Compound	Symmetry	Case	experiment	Functional	Remark	Result
alpha-PbO2-type SnO2	Pbcn	-	SnO2 (Pbcn): band gap = 3.74 eV (film, optical transmission); SnO2 (cassiterite, P42/mnm): density = 6.95 g/cm³ (single crystal)	HSE06	-	theoretical minimum direct energy gap 3.22 eV; theoretical fundamental gap including spin–orbit effects 3.22 eV; theoretical density 7.07 g/cm³; formation energy with respect to competing phases 19 meV atom⁻¹
indium tellurate	P321	-	-	HSE06	-	theoretical minimum direct energy gap 3.09 eV; theoretical fundamental gap including spin–orbit effects 3.09 eV
Zn2BeO3	Imm2	-	-	HSE06	-	theoretical minimum direct energy gap 3.60 eV
Ag2CdSiSeS3	Cm	-	-	HSE06	-	theoretical minimum direct energy gap 1.99 eV; theoretical fundamental gap including spin–orbit effects 1.84 eV; theoretical density 4.74 g/cm³; formation energy with respect to competing phases 25 meV atom⁻¹
Pr3Si2S8Cl	C2/c	-	-	HSE06	4f levels left out	theoretical minimum direct energy gap 3.79 eV; theoretical fundamental gap including spin–orbit effects 3.73 eV
Bi2OF4	C2/c	-	-	HSE06	-	theoretical minimum direct energy gap 5.81 eV; theoretical fundamental gap including spin–orbit effects 4.96 eV
pyrochlore Dy₂Zr₂O₇	-	-	-	HSE06	4f levels left out	theoretical minimum direct energy gap 4.35 eV; theoretical fundamental gap including spin–orbit effects 4.30 eV
SrHf₄N₆	Cmcm	-	-	HSE06	-	theoretical minimum direct energy gap 1.35 eV; theoretical fundamental gap including spin–orbit effects 1.34 eV
Ag2CdSiTe2S2	C2	-	-	HSE06	-	theoretical minimum direct energy gap 1.69 eV
GeMoO₄	I4₁md	-	-	HSE06	-	theoretical minimum direct energy gap 1.10 eV; theoretical density 6.25 g/cm³
Zn₂SiSe₄	I4̄2m	-	-	r²SCAN	-	theoretical minimum direct energy gap 2.73 eV
Cu₂ZnSiTeS₃	P1	-	-	HSE06	-	theoretical minimum direct energy gap 2.32 eV; theoretical fundamental gap including spin–orbit effects 2.26 eV
CaMgZnN₂	P3m1	-	CaMgZnN2 (alloy, P-3m1): band gap = 2.45 eV (300 K, band-to-band photoluminescence peak)	HSE06	-	theoretical minimum direct energy gap 2.39 eV; theoretical density 4.15 g/cm³; formation energy with respect to competing phases -13 meV atom⁻¹
Cd2Zn2TeSe3	C2	-	-	HSEsol	-	theoretical minimum direct energy gap 1.68 eV; theoretical density 5.68 g/cm³; formation energy with respect to competing phases 27 meV atom⁻¹
Sr₃BiN	P6₃/mmc	-	Sr3BiN (Pm-3m): band gap = 0.89 eV (powder, diffuse reflectance)	HSE06	-	theoretical minimum direct energy gap 0.84 eV; theoretical fundamental gap including spin–orbit effects 0.53 eV
MnGaF₅	C2/c	-	-	HSE06	-	theoretical minimum direct energy gap 4.86 eV; theoretical fundamental gap including spin–orbit effects 4.84 eV
Bi₄As₂S₃	P3̄m1	-	-	r2SCAN+rVV10	-	theoretical minimum direct energy gap 0.94 eV
Ba₂CdSe₃	Pnma	-	-	HSE06	-	theoretical minimum direct energy gap 2.58 eV; theoretical fundamental gap including spin–orbit effects 2.46 eV
ZnRh2O4	Fd-3m	-	optical gap = 2.1 eV (absorption onset, p-type)	HSE06	-	theoretical minimum direct energy gap 2.92 eV
pyrite-type CdS₂	-	-	-	HSE06	-	theoretical minimum direct energy gap 2.50 eV
InRe4C14O14I3	P-1	-	-	HSE06	-	theoretical minimum direct energy gap 2.83 eV; theoretical fundamental gap including spin–orbit effects 2.67 eV
In₅As₃Se₃	Pmm2	-	-	HSE06	-	theoretical minimum direct energy gap 0.87 eV; theoretical fundamental gap including spin–orbit effects 0.85 eV
Ca3WO6	P21/c	-	-	HSEsol	-	theoretical minimum direct energy gap 4.96 eV; theoretical density 5.30 g/cm³; formation energy with respect to competing phases 14 meV atom⁻¹
Ag₂PbHgTe₂Se₂	C2	-	-	HSE06+D3	-	theoretical minimum direct energy gap 0.14 eV; theoretical fundamental gap including spin–orbit effects 0.00 eV; theoretical density 7.19 g/cm³; formation energy with respect to competing phases 164 meV atom⁻¹
CuPtPSe₂	Cmc2₁	-	-	HSE06	-	theoretical minimum direct energy gap 0.87 eV; theoretical fundamental gap including spin–orbit effects 0.14 eV
titanium nitride fluoride	Pmmn	-	-	HSE06	-	theoretical minimum direct energy gap 1.76 eV
Pd₂S₃	Pmmn	-	-	HSE06	-	theoretical minimum direct energy gap 1.17 eV
MgCd₂O₃	Cmc2₁	-	-	HSE06	-	theoretical minimum direct energy gap 2.26 eV; theoretical density 5.63 g/cm³; formation energy with respect to competing phases 39 meV atom⁻¹
Bi₃AsTe₆	R3m	-	-	HSE06+D3	-	theoretical minimum direct energy gap 0.45 eV; theoretical density 7.95 g/cm³; formation energy with respect to competing phases 19 meV atom⁻¹
KMg₄(PO₄)₃	Pnnm	-	-	HSE06	-	theoretical minimum direct energy gap 7.00 eV
BaSrZnWO₆	I4̄	ISPIN = 1	BaSrZnWO6 (Fm-3m): band gap = 3.5 eV (powder, 295 K, diffuse reflectance)	HSE06	-	theoretical minimum direct energy gap 4.68 eV; theoretical density 7.30 g/cm³
LiNbO3-type LiUO₃	-	-	-	r2SCAN+U	-	theoretical minimum direct energy gap 2.38 eV